First-principles data

Q: What does DFT (r2SCAN) give for tetragonal Tb2Hf2O5Se2 (space group I4/mmm, no. 139)?
A: The B_0 is 126 GPa.

Task: estimate the DFT (r2SCAN) result for rhombohedral Mg5Ta3N8 (space group R-3m, no. 166).
Answer: B_0 212 GPa

Q: What does r²SCAN+rVV10 give for tetragonal CrO(PO4) (space group P4/n, no. 85)?
A: The B_0 is 55 GPa.

Task: estimate the r²SCAN+rVV10 result for tetragonal MgZnSi2P4 (space group I-4, no. 82).
Answer: B_0 88 GPa

Task: estimate the r²SCAN+rVV10 result for Rh2Sn3S3 (space group R-3).
Answer: B_0 108 GPa

Task: estimate the DFT (r2SCAN) result for orthorhombic YUB8 (space group Cmmm, no. 65).
Answer: B_0 187 GPa

Q: What does r²SCAN+rVV10 give for orthorhombic NaSn3Te4 (space group Cmmm, no. 65)?
A: The B_0 is 42 GPa.

Task: estimate the r²SCAN+rVV10 result for cubic Zr3SnO8 (space group P-43m, no. 215).
Answer: B_0 229 GPa

Q: What does DFT (r2SCAN) give for Heusler Au2MnAl?
A: The B_0 is 134 GPa.

Q: What does DFT (r2SCAN) give for AlN (space group F-43m)?
A: The B_0 is 210 GPa.
As measured, AlN (P63mc) has a bulk modulus of 211 GPa.

Q: What does r²SCAN+D4 give for GeTe2 (space group P-3m1)?
A: The B_0 is 58 GPa.

Task: estimate the DFT (PBEsol) result for rock-salt ScS (space group Fm-3m).
Answer: B_0 111 GPa

Task: estimate the r²SCAN+U result for monoclinic CoP2O6 (space group C2/c, no. 15).
Answer: B_0 70 GPa

Q: What does DFT (r2SCAN) give for orthorhombic CuMgInTe3 (space group C222_1, no. 20)?
A: The B_0 is 44 GPa.

Task: estimate the DFT (r2SCAN) result for Nb3Fe8Al (space group P3m1).
Answer: B_0 162 GPa

Q: What does r²SCAN+rVV10 give for orthorhombic Na2AsTe2 (space group P2_12_12_1, no. 19)?
A: The B_0 is 21 GPa.